{"formula": "Al6SbAs5", "sg": "#156", "xc": "LDA", "formation energy [eV atom⁻¹]": -0.39}
{"formula": "magnesium cadmium selenide (MgCd2Se3)", "sg": "#4", "case": "+1% uniaxial strain along [010]", "xc": "r²SCAN", "average electron effective mass [m₀]": 0.15}
{"formula": "ordered Hf0.5Ti0.5O2", "sg": "#47", "xc": "r²SCAN", "longest Ti bond length in the first coordination shell [Å]": 2.044}
{"formula": "ordered W0.6Mo0.4Si2", "sg": "#69", "case": "+1.5% uniaxial strain along [100]", "xc": "PBEsol", "a [Å]": 4.593, "b lattice parameter [Å]": 7.802, "unit-cell parameter c [Å]": 22.59, "mass density [g/cm3]": 8.404, "⟨dNN⟩ [Å]": 2.583, "shortest Mo–neighbor distance in the first coordination shell [Å]": 2.591}
{"formula": "WSeO6", "sg": "P4mm", "xc": "PBE", "remark": "doubtful: it includes the strain energy of another functional's geometry", "formation energy [eV atom⁻¹]": -1.02}
{"formula": "BaPbO3 (barium plumbate)", "sg": "#74", "case": "started as Imma", "xc": "AM05", "remark": "doubtful: it includes the strain energy of another functional's geometry", "formation energy [eV atom⁻¹]": -1.70}
{"formula": "fcc copper", "xc": "r2SCAN+D3(BJ)", "atomic volume [Å³ per atom]": 11.3, "measured": "volume = 11.58 Å³/atom (diffraction)"}
{"formula": "ordered WSe1.25Te0.75", "sg": "#8", "xc": "PBE+D3(BJ)", "shortest Te–neighbor distance in the first coordination shell [Å]": 2.711, "longest Te bond length in the first coordination shell [Å]": 2.724}
{"formula": "Hf3ZrCN3", "sg": "#6", "case": "+2.4% uniaxial strain along [100]", "xc": "rev-vdW-DF2", "DOS near EF (about ±0.2 eV) [states/eV per atom]": 0.267}
{"formula": "WMoGeSi3", "sg": "Cm", "case": "+3% biaxial strain in the (001) plane", "xc": "PBEsol", "longest Mo bond length in the first coordination shell [Å]": 2.744, "lattice strain perpendicular to the (001) planes [%]": -1.392}
{"formula": "Ca2Y2CAs2", "sg": "#187", "case": "+3% shear strain between [0001] and [1-100]", "xc": "PET-OMat-S (machine-learned potential)", "elastic strain energy [meV atom⁻¹]": 1.886, "shear stress τ [GPa]": 0.775}
{"formula": "iridium cobalt nickel silicide (IrCoNiSi6)", "sg": "#107", "xc": "PBEsol", "calculated VBM–CBM gap [eV]": 0.00}